Crystal & Symmetry & System & Theory & Remark & Volume [Å³/atom] & expt. \\
\hline
CsNaMnF6 (cesium sodium manganese fluoride) & F-43m & - & DFT (PBEsol) & - & 16.9 & - \\
Mg2BiBr (magnesium bismuth bromide) & R3m & - & PBE+D3(BJ) & - & 32.4 & - \\
trihafnium tetranitride (Hf3N4) & I-43d & - & DFT (PBE) & - & 15.7 & - \\
Ca2TiSnO6 (calcium titanium tin oxide) & P4/mmm & - & PBEsol+U & - & 12.4 & - \\
YbTiWO6 & P4mm & - & DFT (PBEsol) & - & 12.6 & - \\
ZrTi7N4 (zirconium titanium nitride) & Cm & (001) plane strained biaxially by +1% & PET-OMat-S (machine-learned potential) & - & 13.1 & - \\
Cd3Zn3STe5 & Cm & (001) plane strained biaxially by -1.5% & Stillinger-Weber (force field) & - & 28.9 & - \\
cubic BaZrO3 & Pm-3m & - & PET-OMAD-S (machine-learned potential) & - & 14.6 & volume = 14.73 Å³/atom (diffraction) \\
rock-salt manganese monosulfide & - & at 3 GPa & DFT-LDA & not the ground state & 14.0 & MnS (Fm-3m) at ambient pressure: volume = 17.82 Å³/atom (diffraction) \\
rhombohedral bismuth triselenide & R-3m & - & PET-OMat-S+D3(BJ) (machine-learned potential) & - & 28.3 & volume = 28.38 Å³/atom (diffraction) \\
C15 MgZn2 & Fd-3m & (001) plane strained biaxially by -3% & PET-OMAD-S (machine-learned potential) & - & 15.5 & unstrained MgZn2 (P63/mmc): volume = 16.23 Å³/atom (diffraction) \\
SiGe & P3m1 & +1.2% uniaxial strain along [11-20] & DFT (PBE) & - & 22.3 & - \\
Pb2SnTiO6 (lead tin titanium oxide) & P4mm & - & DFT (PBEsol) & - & 13.2 & - \\
La2TaAsO8 & Cm & (001) plane strained biaxially by -2% & DFT (PBEsol) & - & 12.5 & - \\
elemental silver (Ag) & R-3m & - & r2SCAN+D3(BJ) & - & 16.9 & Ag (Fm-3m): volume = 17.06 Å³/atom (diffraction) \\
delta-TiCu & P4/mmm & - & DFT (PBEsol) & - & 13.7 & volume = 14.08 Å³/atom (diffraction) \\